fluorite-type scandium(II) hydride (space group Fm$\bar{3}$m) by GGA-PBE -> cell volume per atom 9 Å³ per atom; vs experiment: volume 9.12 Å³/atom (diffraction)
SnGe$_3$Te$_4$ (space group Pm) by rev-vdW-DF2 (remark: doubtful: the gap is so narrow that the bands may be crossed or inverted) -> calculated lowest direct bandgap 0.427 eV
TaMo$_3$C$_4$ (space group Pm$\bar{3}$m) by rVV10 -> Poisson's ratio (Voigt–Reuss–Hill average) 0.277, v$_L$ (polycrystal) 7.336 km s⁻¹, v$_t$ (polycrystal) 4.077 km s⁻¹, Debye temperature (elastic) 611.0 K
HfZrAs3Se (space group P4mm), +2% biaxial strain in the (110) plane by LDA -> cell volume per atom 19 Å³ per atom
elemental antimony (Sb) (space group P6$_3$/mmc) by r²SCAN -> average nearest-neighbor distance ⟨d$_{NN}$⟩ 3.303 Å, length of lattice vector a 3.441 Å, lattice parameter c 5.277 Å, average distance from the Sb site to its 12 nearest neighbors 3.372 Å; vs experiment: a = 3.33, c = 5.23 Å (diffraction)
alpha-elemental tin (space group Fd$\bar{3}$m), -1.6% uniaxial strain along [001] by GFN1-xTB (tight binding) (remark: without LO-TO splitting) -> highest Γ-point phonon frequency 216 cm-1; vs experiment: Sn (diamond cubic (alpha-Sn), Fd-3m): highest zone-centre phonon 198 cm⁻¹ (film, 300 K, Raman spectroscopy)
Si$_2$P$_2$O (space group Cmc2$_1$), +2% biaxial strain in the (001) plane, other dimensions held by MACE-MPA-0 (machine-learned potential) -> strain energy 6.043 meV atom⁻¹, average in-plane stress (σ$_{xx}$ + σ$_{yy}$)/2 (tensile > 0) 2.384 GPa
Ag6AlSb (space group Pmm2) by GGA-PBE -> DOS within ~0.2 eV of E$_F$ 0.282 states/eV per atom
rock-salt RbI (space group Fm-3m) by GW (G₀W₀@LDA) -> calculated band-gap energy 5.9 eV; vs experiment: band gap 6.0 eV (rocksalt, 80 K, direct, Γ15(3/2)-Γ1 interband threshold, optical absorption)
magnesium nickel iron oxide (MgNiFe4O8) (space group F-43m, cubic) by rigid-ion Morse (force field) -> lowest q = 0 optical phonon frequency ν$_{opt}$ (minus sign if imaginary) 144.6 cm-1
Na$_2$Cd$_3$Te$_4$ (space group P$\bar{4}$3m) by GGA-PBEsol -> hole effective mass (harmonic mean over directions) 0.248 m0, G$_H$ 8.33 GPa, E$_{VRH}$ 22.83 GPa, elastic stiffness constant C$_{11}$ 40.62 GPa, elastic stiffness constant C$_{12}$ 23.92 GPa
VHI (space group P63/mmc), at 2 GPa by r²SCAN -> DOS within ~0.2 eV of E$_F$ 0.818 states/eV per atom, spin polarisation in the vicinity of the Fermi level 100 %, largest single-site spin moment (m$_{max}$) 2.602 μB
Pb$_2$TlNbO$_6$ (space group Amm2) by GGA-PBE (remark: doubtful) -> hole effective mass (harmonic mean over directions) 1.027 m0
TaNbO5 (space group I4mm) by PW91 -> cell volume per atom 19 Å³ per atom
ZrGe$_3$O$_8$ (space group P2/c), P2/c order with 50% unlike pairs by SCAN (remark: doubtful: it includes the strain energy of another functional's geometry) -> energy per atom referenced to the C222 atomic arrangement 4.249 meV atom⁻¹
TiMo (space group Cmmm), +0.5% uniaxial strain along [010] by LDA -> DOS within ~0.2 eV of E$_F$ 1.085 states/eV per atom, average band velocity magnitude at E$_F$ 4.852 10⁵ m/s, strain energy -0.113 meV atom⁻¹, applied uniaxial stress (σ > 0 for tension) 0.778 GPa
tellurium-I, -2.25% biaxial strain in the (0001) plane by rVV10 -> lowest q = 0 optical phonon frequency ν$_{opt}$ (minus sign if imaginary) 77.00 cm-1
Ge$_2$Ga$_2$Te$_5$ (space group P$\bar{3}$m1), at 2 GPa by rVV10 -> length of lattice vector a 4.154 Å, lattice parameter c 16.37 Å, density 6.263 g/cm^3, average nearest-neighbor distance ⟨d$_{NN}$⟩ 2.863 Å, d$_{min}$(Ge–first shell) 2.922 Å, distance from germanium to the furthest atom in its first coordination sphere 2.996 Å
Sn$_6$O (space group P$\bar{3}$1m), at 4 GPa by GGA-PBEsol -> calculated band-gap energy 0.0 eV
AuReO$_4$ (space group I4$_1$/a) by GGA-PBE -> formation energy from the elements -1.0 eV per atom
AlB$_3$As$_4$ (space group Pmm2) by r2SCAN+D3(BJ) -> density 3.693 g/cm^3, average nearest-neighbor distance ⟨d$_{NN}$⟩ 2.003 Å, length of lattice vector a 3.505 Å, b lattice parameter 7.395 Å, lattice parameter c 6.230 Å, first-shell ⟨d⟩ at the As site 2.006 Å
Zn$_3$S$_2$Te (space group P3m1) by GGA-PBEsol -> hole effective mass (harmonic mean over directions) 0.234 m0
ScCu2InO4 (space group P-3m1), -2% uniaxial strain along [1-100] by GGA-PBE -> cell volume per atom 14 Å³ per atom
WMoTeSe3 (space group P1), +2% uniaxial strain along [001] by GLLB-SC -> electron effective mass m* 0.84 m0
cesium hexabromostannate(IV) (Cs$_2$SnBr$_6$) (space group Fm$\bar{3}$m), on the lattice of Cs2SnI6 by PET-OMat-S (machine-learned potential) (remark: without LO-TO splitting) -> highest Γ-point phonon frequency 191 cm-1
Cu3NbS4 (space group P-43m), on the lattice of Cu3VS4 by GGA-PBEsol -> electron effective mass m* 1.19 m0
AlCl3, sheet, +1% biaxial strain in its plane by GGA-PBE -> calculated band-gap energy 5.4 eV
Ca$_2$TiSnO$_6$ (space group I4/m) by rigid-ion Morse (force field) -> cell volume per atom 12 Å³ per atom
LaIrSi3 (space group I4mm), -3% biaxial strain in the (001) plane, other dimensions held by optB88-vdW -> calculated band-gap energy 0.0 eV; vs experiment: unstrained LaIrSi3 (I4mm): band gap 0 eV (a metal, no gap)
Cs$_2$NaCoF$_6$ (space group Fm$\bar{3}$m), -1.5% uniaxial strain along [111] by HSE -> largest single-site spin moment (m$_{max}$) 3.287 μB
HfTi3S8 (space group I-42m) by r²SCAN (remark: doubtful: it includes the strain energy of another functional's geometry) -> formation energy from the elements -1.3 eV per atom
MgZnO$_2$ (space group P3m1), +2% uniaxial strain along [0001] by PET-OMAD-S+D3(BJ) (machine-learned potential) -> cell volume per atom 12 Å³ per atom